DFT results

With r2SCANh, we obtain for O24Pb8VZr7 in Pm-3m a theoretical band gap of 2.0 eV. Calculations on Bi8Ca8SbSe32Y7 in C2/m with HSEsol yield a theoretical band gap of 1.6 eV. Calculations on O4TiV3 in Pm-3m (no spin) with r²SCAN yield a theoretical band gap of 0.0 eV. Calculations on magnesium metaborate (MgB2O4) in Pbcn with HSE06 yield a theoretical band gap of 7.0 eV. When K2Te2Zn (Ibam) is measured, the band gap is 3.0 eV (powder, optical). Calculations on K2Te2Zn in Ibam with r2SCAN+rVV10 yield a theoretical band gap of 2.3 eV. With HSE06, we obtain for calcium metagermanate (CaGeO3) in Cmcm a theoretical band gap of 4.6 eV. Calculations on Ac3AlS6 in Cmc21 with r2SCAN+rVV10 yield a theoretical band gap of 2.8 eV. Experimentally, K2Ti4O9 (C2/m) has a band gap of 3.54 eV (optical absorption edge). With HSE06, we obtain for potassium tetratitanate (K2Ti4O9) in C2/m a theoretical band gap of 4.8 eV.